crystal, space group, measured, functional, result
L12 InPt₃, -, volume 15.86 Å³/atom (diffraction), DFT (PBEsol), volume 15.9 Å³ per atom
BSb₃As₄, #38, -, DFT (PBEsol), formation energy 0.25 eV per atom